DFT results

Calculations on monoclinic Cd$_{2}$Si$_{2}$P$_{3}$As (C2, no. 5) with PBEsol yield a hole conductivity effective mass (directional harmonic mean) of 0.223 m_e, a VRH shear modulus G of 38.13 GPa, a modulus of elasticity (Hill average) of 98.49 GPa, a Poisson's ratio from the Hill-averaged bulk and shear moduli of 0.292 and a longitudinal sound speed in the polycrystalline material of 5.483 km s⁻¹.
With vdW-DF-C09, we obtain for monoclinic ScInAu$_{2}$O$_{6}$ (P2/m, no. 10) (remark: doubtful: it includes the strain energy of another functional's geometry) a formation energy per atom of -1.43 eV/atom.
With PBEsol, we obtain for HgTe (P3221) (-1% biaxial strain in the (11-20) plane) a strain energy of 1.129 meV/atom and an average in-plane stress (tensile positive) of -0.613 GPa.
Calculations on Ag3NbSe2Te2 (Cmm2) with PBEsol yield a hole conductivity effective mass (directional harmonic mean) of 0.446 m_e, a VRH shear modulus G of 12.51 GPa, a modulus of elasticity (Hill average) of 32.24 GPa, a Poisson's ratio from the Hill-averaged bulk and shear moduli of 0.288 and a longitudinal sound speed in the polycrystalline material of 2.685 km s⁻¹.
Calculations on tetragonal ScAlN$_{2}$ (P4/mmm, no. 123) (+1.6% isotropic strain within the (001) plane) with r²SCAN yield a strain perpendicular to the (001) plane of -1.050 %.
Calculations on cubic CuGaC$_{4}$N$_{4}$ (P$\bar{4}$3m, no. 215) with r²SCAN+D3(BJ)-ATM yield a static dielectric constant κ of 3.3.
With r²SCAN, we obtain for cubic HfAuIn (F$\bar{4}$3m, no. 216) a formation energy per atom of -0.52 eV/atom.
Calculations on tetragonal KBaSeCl (P4/mmm, no. 123) with PET-OMAD-S (machine-learned potential) yield a wavenumber of the lowest-lying optical phonon at the Brillouin zone centre (negative if imaginary) of 58.86 cm^-1, a directionally averaged lattice thermal conductivity κ$_{L}$ at 300 K of 2.692 W/(m K), a κ$_{L}$ perpendicular to c at 300 K of 2.962 W/(m K), a lattice thermal conductivity parallel to c (300 K) of 2.152 W/(m K) and a mean κ$_{lat}$ of the monoisotopic crystal at T = 300 K of 2.714 W/(m K).
With PET-MAD-S 1.6+D3(BJ) (machine-learned potential), we obtain for tetragonal MgZnBe$_{2}$Se$_{4}$ (I$\bar{4}$, no. 82) a formation energy per atom of -1.02 eV/atom.
With LDA, we obtain for tetragonal Sc$_{3}$Al (I4/mmm, no. 139) a V/N of 20.1 Å³/atom.
With HSE06, we obtain for tetragonal Rb$_{2}$NaInF$_{6}$ (I4/m, no. 87) (+3.6% isotropic strain within the (110) plane) a calculated E$_{gap}$ of 7.55 eV.
Calculations on orthorhombic TiGaSi (Cmcm, no. 63) with r²SCAN (remark: without LO-TO splitting) yield an ω$_{max}$(Γ) of 402 cm^-1.
With AM05, we obtain for tetragonal La$_{2}$MgZnN (P4/mmm, no. 123) (P = 4.5 GPa) a V/N of 20.9 Å³/atom.
Calculations on BaHN (I4mm) with PBEsol yield a static dielectric constant κ of 20.6.
Calculations on rhombohedral BaPd$_{2}$Sb (R$\bar{3}$m, no. 166) with r²SCAN yield a bulk resistivity at room temperature of 31.9 μΩ-cm.
Calculations on hexagonal V$_{2}$RhC (P6$_{3}$/mmc, no. 194) with r²SCAN+SOC yield an average DOS within approximately ±0.2 eV of the Fermi level of 0.736 states/eV per atom.
With PBEsol, we obtain for monoclinic In$_{2}$SiBi$_{2}$ (C2/m, no. 12) a wavenumber of the lowest-lying optical phonon at the Brillouin zone centre (negative if imaginary) of 21.09 cm^-1.
With LDA, we obtain for tetragonal Ca$_{3}$Ga$_{2}$O$_{6}$ (I4/mmm, no. 139) (P = 3 GPa) a V/N of 11.7 Å³/atom.
With r²SCAN+D4, we obtain for NaCl-type SrO (uniaxial [111] strain of -2.4%) a calculated E$_{gap}$ of 3.74 eV. In the lab, unstrained SrO (Fm-3m) shows a band gap of 5.8 eV.
With r²SCAN+SOC, we obtain for Au4InSn3 (Pmm2) a calculated E$_{gap}$ of 0.00 eV.
Calculations on Cd5SSe4 (I-4) with Stillinger-Weber (force field) yield a V/N of 27.1 Å³/atom.
With r²SCAN0, we obtain for B2 CsI (P = 0.5 GPa) a calculated minimum direct energy gap of 6.080 eV. In experiments on CsI (Pm-3m) at ambient pressure, the band gap is 6.4 eV.
Calculations on hexagonal YHfPt$_{4}$Si$_{2}$ (P$\bar{6}$m2, no. 187) (with the lattice vectors of YHfPt$_{4}$Ga$_{2}$) with r²SCAN yield a bulk resistivity at room temperature of 14.3 μΩ-cm.
With r²SCAN, we obtain for tetragonal Pd$_{2}$Ni$_{2}$GeSi (P4mm, no. 99) an a-axis lattice constant of 3.568 Å, a cell length c of 6.144 Å, a ρ$_{calc}$ of 9.151 g/cm³ and an avg. NN distance r$_{NN}$ of 2.343 Å.
Calculations on YNbO4 (P2/c) with LDA (remark: doubtful: it includes the strain energy of another functional's geometry) yield a formation energy per atom of -3.60 eV/atom.
Calculations on orthorhombic Ti$_{3}$Al$_{5}$ (Fmm2, no. 42) with MACE-MPA-0 (machine-learned potential) yield a wavenumber of the lowest-lying optical phonon at the Brillouin zone centre (negative if imaginary) of 124.2 cm^-1.
With rVV10, we obtain for ZrSe5 (Cmcm) (-2.4% uniaxial strain along [001], other dimensions held) (remark: doubtful) a wavenumber of the lowest-lying optical phonon at the Brillouin zone centre (negative if imaginary) of -45.44 cm^-1.
Calculations on monoclinic CrCo$_{2}$Ni$_{2}$ (C2/m, no. 12) with MEAM (force field) yield a V/N of 11.1 Å³/atom.
With CHGNet 0.3.0 (machine-learned potential), we obtain for SnO (P213) a V/N of 18.9 Å³/atom. Measurements on SnO (P4/nmm) find a volume of 18.13 Å³/atom (296 K, diffraction).
With HSE06, we obtain for tetragonal Na$_{2}$HgS$_{2}$ (I4/mmm, no. 139) (with the lattice vectors of Na$_{2}$HgSe$_{2}$) a calculated E$_{gap}$ of 2.49 eV.
Calculations on cubic ZnO (F$\bar{4}$3m, no. 216) ([001] axis strained by +4.5%, remaining dimensions unchanged) with r²SCAN yield an avg. NN distance r$_{NN}$ of 2.006 Å, a shortest O–neighbor distance in the first coordination shell of 2.006 Å and a distance from O to its farthest first-shell neighbor of 2.006 Å.
With r²SCAN+D3(BJ)-ATM, we obtain for rhombohedral SrPtCuZn (R3m, no. 160) a formation energy per atom of -0.52 eV/atom.